Simulation summary

We ran r2SCAN-L on MgCr5O8 [F-43m] and found that its largest on-site spin moment is 3.547 Bohr magnetons.
We ran HSE06 hybrid DFT on tetragonal La12Pb3Al [#123] and found that its calculated energy gap is 0.0 eV.
We ran HSE06 hybrid DFT on trigonal CsMnFeCl6 [#149] (remark: not the ground state) and found that its mean atomic volume is 32 A^3/atom.
When cubic NbNi5 [#216] (at 3 GPa) is calculated with rev-vdW-DF2, the mean density of states in a window of roughly ±0.2 eV centred on E_F is 0.754 states/eV per atom.
We ran HSE06 hybrid DFT on Cd3BeS2Te2 [Pm] and found that its minimum first-shell coordination distance d_min of Te is 2.449 Å and its distance from tellurium to the furthest atom in its first coordination sphere is 2.876 Å.
We ran PET-OMat-S (machine-learned potential) on rhombohedral GdYP2 [#166] (-1.2% biaxial strain in the (0001) plane) and found that its mean atomic volume is 23 A^3/atom.
When rhombohedral Cu2Cr3SbS8 [#166] is calculated with DFT (PBEsol), the C13 is 69.36 GPa, the C33 is 180.2 GPa, the C44 is 42.62 GPa, the largest on-site spin moment is 2.554 Bohr magnetons, the polycrystalline Poisson's ratio ν (Hill average) is 0.307 and the speed of sound (longitudinal, polycrystalline) is 5.806 km/s.
We ran DFT (PBEsol) on CrAuTe4 [P2/m] and found that its mean atomic volume is 26 A^3/atom.
We ran GLLB-SC on tetragonal Hf3ZrO8 [#115] (remark: doubtful) and found that its hole effective mass (harmonic mean over directions) is 1.665 m_0.
We ran r2SCAN meta-GGA on tetragonal LaNiNb2O7Cl [#123] and found that its mean atomic volume is 15 A^3/atom.
When trigonal Mg4TaNbO9 [#158] is calculated with DD-r2SCANH, the calculated smallest direct gap is 6.602 eV.
When trigonal CoPt2In3 [#164] is calculated with HSEsol, the calculated energy gap is 0.0 eV.
When monoclinic C2N4O4S3 [#15] (at 1.5 GPa) is calculated with HSE06+D3, the unit-cell edge length a is 13.68 Å, the lattice constant b is 8.215 Å, the lattice parameter c is 8.225 Å, the density is 2.171 g cm⁻³, the nearest-neighbor distance averaged over all atoms is 1.369 Å and the minimum first-shell coordination distance d_min of O is 1.218 Å. Experiment gives C2N4O4S3 (C2/c) b = 8.436 Å (single crystal, 293 K, single-crystal X-ray diffraction, on the paper's own axes).
We ran PET-OMat-S (machine-learned potential) on orthorhombic Mg3Y2Co2 [#65] (+3.6% shear strain between [100] and [010]) and found that its strain-induced change in total energy is 2.821 meV per atom and its shear stress is 1.157 GPa.
We ran MACE-MPA-0 (machine-learned potential) on tetragonal Sr2RhCdN [#123] (remark: without LO-TO splitting) and found that its ω_max(Γ) is 475 1/cm.
We ran MS0 on cabriite (Pd2CuSn) (remark: doubtful: it includes the strain energy of another functional's geometry) and found that its total energy with respect to the Pmma structure is 3.13 meV per atom.